{"formula": "InGaAl2As2Sb2", "sg": "P2", "xc": "MACE-MPA-0 (machine-learned potential)", "compression modulus [GPa]": 53}
{"formula": "LiO", "sg": "P42/mnm", "case": "at 5 GPa", "xc": "HSE06+BSE", "binding energy of the first direct exciton [eV]": 3.842, "energy of the lowest optically active exciton [eV]": 5.034}
{"formula": "tetragonal Sc₂RuNi", "sg": "P4/mmm", "xc": "vdW-DF-cx", "wavenumber of the lowest-lying optical phonon at the Brillouin zone centre (negative if imaginary) [cm^-1]": 153.8}
{"formula": "tetragonal ZnInAlS₄", "sg": "I4̄", "xc": "HSE06", "c33 [GPa]": 62.45, "c44 [GPa]": 35.66, "Voigt-Reuss-Hill Poisson ratio ν_VRH": 0.259, "polycrystalline longitudinal sound velocity [km s⁻¹]": 4.640, "transverse sound velocity vt of the polycrystalline aggregate [km s⁻¹]": 2.645, "θD from elastic constants [K]": 307.8}
{"formula": "tetragonal Ru₂HfGe₂", "sg": "I4/mmm", "xc": "HSE06", "N(E) within ~0.2 eV of EF [states/eV per atom]": 0.248}
{"formula": "rhombohedral YRhF₆", "sg": "R3̄", "xc": "PBEsol", "compression modulus [GPa]": 10}
{"formula": "tetragonal Ca₂Pd", "sg": "I4/mcm", "xc": "PET-OMat-S (machine-learned potential)", "volume per atom [Å^3/atom]": 27.7}
{"formula": "tetragonal NiAu₂In", "sg": "P4/mmm", "case": "on the lattice of PdAu2In", "xc": "HSEsol", "calculated band gap Eg [eV]": 0.00}
{"formula": "cubic NbTa₂", "sg": "Fd3̄m", "xc": "PET-MAD-S 1.6 (machine-learned potential)", "volume per atom [Å^3/atom]": 18.9}
{"formula": "Ba2MgTe2I2", "sg": "I4/mmm", "xc": "LAK", "volume per atom [Å^3/atom]": 41.7}
{"formula": "ScRhNiZn", "sg": "F-43m", "xc": "HSE06", "remark": "without LO-TO splitting", "highest optical phonon frequency at Γ [cm^-1]": 254}
{"formula": "monoclinic FrAu₂CuSe₂", "sg": "C2/m", "case": "+1% uniaxial strain along [010]", "xc": "HSE06", "calculated band gap Eg [eV]": 2.16}
{"formula": "15R-SiC", "case": "-0.8% uniaxial strain along [11-20]", "xc": "HSE06", "calculated band gap Eg [eV]": 2.78, "measured": "unstrained SiC (15R, R3m): band gap 3.0 eV (indirect)"}
{"formula": "rock salt ZnO", "xc": "PBEsol", "remark": "without LO-TO splitting", "highest optical phonon frequency at Γ [cm^-1]": 236, "measured": "ZnO (P63mc): highest zone-centre phonon 551.7 cm⁻¹ (single crystal, 10 K, inelastic neutron scattering)"}
{"formula": "trigonal LaZr₃Al₈", "sg": "P3m1", "xc": "PET-OMat-S (machine-learned potential)", "remark": "without LO-TO splitting", "highest optical phonon frequency at Γ [cm^-1]": 434}
{"formula": "cubic SrYAl₄", "sg": "F4̄3m", "case": "+1% biaxial strain in the (110) plane, other dimensions held", "xc": "HSE06", "calculated band gap Eg [eV]": 0.00}
{"formula": "zinc-blende SiGe", "sg": "F-43m", "xc": "LDA", "calculated minimum direct energy gap [eV]": 1.762}
{"formula": "YZnPO", "sg": "P4/nmm", "xc": "PET-OMAD-S (machine-learned potential)", "volume per atom [Å^3/atom]": 15.8}
{"formula": "alpha-B", "sg": "R3̄m", "case": "at 7.5 GPa", "xc": "AM05", "calculated band gap Eg [eV]": 1.36, "measured": "B (phase not stated) at ambient pressure: band gap 1.6 eV"}
{"formula": "ScZr4Ga", "sg": "Cmmm", "xc": "PBEsol", "θD from elastic constants [K]": 218.7}
{"formula": "rhombohedral Bi₃SbSe₂Te₄", "sg": "R3m", "xc": "rVV10", "volume per atom [Å^3/atom]": 33.4}
{"formula": "Ga2Al4PNAs4", "sg": "Cm", "xc": "HSE06", "volume per atom [Å^3/atom]": 20.0}
{"formula": "MgAl2GeN4", "sg": "Pm", "xc": "r²SCAN0", "calculated minimum direct energy gap [eV]": 4.730}
{"formula": "rhombohedral Hg₂Cd₂S₃Te", "sg": "R3m", "xc": "vdW-DF3-opt2", "calculated band gap Eg [eV]": 0.00}